DFT results

* Zr2Zn (I4/mcm): r2SCAN volume 20.0 Å³ per atom
* IrGe2 (I4/mcm): r2SCAN volume 15.9 Å³ per atom
* TlCaTiBr6 (C2/c): r2SCAN+U+rVV10 volume 33.5 Å³ per atom
* CsTlHfBr6 (P-31c): r2SCAN+rVV10 volume 40.2 Å³ per atom
* ScRh2Ge (Cmcm): r2SCAN volume 15.5 Å³ per atom
* Fr2NaLaCl6 (Fm-3m): r2SCAN+rVV10 volume 32.8 Å³ per atom
* RbTlHg2Br6 (C2/c): r2SCAN+rVV10 volume 35.1 Å³ per atom
* YScPd4Al2 (P-6m2): r2SCAN volume 17.8 Å³ per atom
* TlCeHgSe3 (Cmcm): r2SCAN+rVV10 volume 28.9 Å³ per atom
* K3SmF6 (P21/c): r2SCAN volume 19.1 Å³ per atom
* Fe2Rh3Ir4 (C2/m): r2SCAN volume 13.8 Å³ per atom
* CoS (P63/m): r2SCAN volume 18.6 Å³ per atom [experimental value: CoS (P63/mmc): volume 12.66 Å³/atom (diffraction)]
* Rb2Cu2NiCl6 (P-1): r2SCAN+U+rVV10 volume 24.1 Å³ per atom
* YbAuGaAl2 (I4mm): r2SCAN volume 19.3 Å³ per atom
* RbMnP2O7 (P21/c): r2SCAN+U volume 13.7 Å³ per atom
* CsLiPbBr4 (P21/m): r2SCAN+rVV10 volume 32.7 Å³ per atom
* Sc3IrPd2Sn3 (P-62m): r2SCAN volume 19.3 Å³ per atom
* Na4ZrMo4O16 (I41/a): r2SCAN volume 14.2 Å³ per atom [experimental value: volume 14.21 Å³/atom (diffraction)]
* CuAg8 (C2/m): r2SCAN volume 16.7 Å³ per atom
* RbMgBe3F9 (P-6c2): r2SCAN volume 13.1 Å³ per atom
* In2Sn2S5 (C2/m): r2SCAN+rVV10 volume 27.7 Å³ per atom
* BaSO4 (P21/c): r2SCAN volume 15.3 Å³ per atom [experimental value: BaSO4 (Pnma): volume 14.44 Å³/atom (293 K, diffraction)]
* Ba4SrFe5O15 (P4/mmm): r2SCAN+U volume 12.2 Å³ per atom
* AgCuZnF6 (P-31c): r2SCAN volume 12.9 Å³ per atom